Simulation summary

Q: What does r2SCAN meta-GGA give for RhGa2 (Cmcm, no. 63)?
A: The enthalpy of formation is -0.56 eV atom⁻¹.

Q: What does r²SCAN+rVV10 give for C30H30Cl10N6Pu (P-1, no. 2)?
A: The enthalpy of formation is -0.29 eV atom⁻¹.

Task: estimate the r²SCAN+rVV10 result for BaCaPI (R3m, no. 160).
Answer: enthalpy of formation -1.65 eV atom⁻¹

Task: estimate the r2SCAN meta-GGA result for YbHf2Ir3 (P4/mmm).
Answer: enthalpy of formation -0.94 eV atom⁻¹

Q: What does r2SCAN meta-GGA give for gudmundite (FeSbS)?
A: The enthalpy of formation is -0.25 eV atom⁻¹.

Task: estimate the r²SCAN+rVV10 result for Bi4GeSe7 (P-3m1).
Answer: enthalpy of formation -0.39 eV atom⁻¹

Task: estimate the r2SCAN meta-GGA result for Ti8CuAg3 (P4/mmm, no. 123).
Answer: enthalpy of formation -0.06 eV atom⁻¹

In experiments on ZrIn2 (I41/amd), the formation enthalpy is -114.6 kJ/mol (298 K, drop solution calorimetry in liquid aluminium).
Q: What does r2SCAN meta-GGA give for ZrIn2 (I41/amd, no. 141)?
A: The enthalpy of formation is -0.40 eV atom⁻¹.

Q: What does r2SCAN meta-GGA give for Zr3Mn2Ga (P4/mmm, no. 123)?
A: The enthalpy of formation is -0.21 eV atom⁻¹.

Q: What does r²SCAN+rVV10 give for RbKZn2Br6 (C2/c, no. 15)?
A: The enthalpy of formation is -1.38 eV atom⁻¹.

Q: What does r2SCAN meta-GGA give for SrWON2 (Pmc21, no. 26)?
A: The enthalpy of formation is -1.57 eV atom⁻¹.

Q: What does r²SCAN+U+rVV10 give for Tl3Mg2MnCl9 (P-3m1)?
A: The enthalpy of formation is -1.67 eV atom⁻¹.

Task: estimate the r2SCAN meta-GGA result for ScPd9Zn2 (P4/mmm, no. 123).
Answer: enthalpy of formation -0.50 eV atom⁻¹

Q: What does r2SCAN meta-GGA give for NiPt2 (Cmcm, no. 63)?
A: The enthalpy of formation is -0.10 eV atom⁻¹.

Task: estimate the r²SCAN+U result for Li5Co3O8 (P1, no. 1).
Answer: enthalpy of formation -1.68 eV atom⁻¹

Task: estimate the r2SCAN meta-GGA result for MnCoAl2 (I4/mmm, no. 139).
Answer: enthalpy of formation -0.35 eV atom⁻¹

Q: What does r2SCAN meta-GGA give for CaAlF6 (Fm-3m, no. 225)?
A: The enthalpy of formation is -3.39 eV atom⁻¹.

Task: estimate the r²SCAN+rVV10 result for InSbTe4 (C2/m).
Answer: enthalpy of formation -0.14 eV atom⁻¹

Q: What does r2SCAN meta-GGA give for Y2NiPt3Ga2 (P3m1, no. 156)?
A: The enthalpy of formation is -0.99 eV atom⁻¹.

Q: What does r²SCAN+rVV10 give for C5H5Cl2CuNO (P21/c)?
A: The enthalpy of formation is -0.21 eV atom⁻¹.

Q: What does r2SCAN meta-GGA give for Mg3Pd2Ga9 (Immm, no. 71)?
A: The enthalpy of formation is -0.29 eV atom⁻¹.

Q: What does r2SCAN meta-GGA give for Mn2Ru3Ga (Cmmm, no. 65)?
A: The enthalpy of formation is -0.23 eV atom⁻¹.

Task: estimate the r²SCAN+rVV10 result for Na2UNp2S6 (C2/m, no. 12).
Answer: enthalpy of formation -1.84 eV atom⁻¹

Task: estimate the r²SCAN+U result for Li8PuO6 (R-3, no. 148).
Answer: enthalpy of formation -2.33 eV atom⁻¹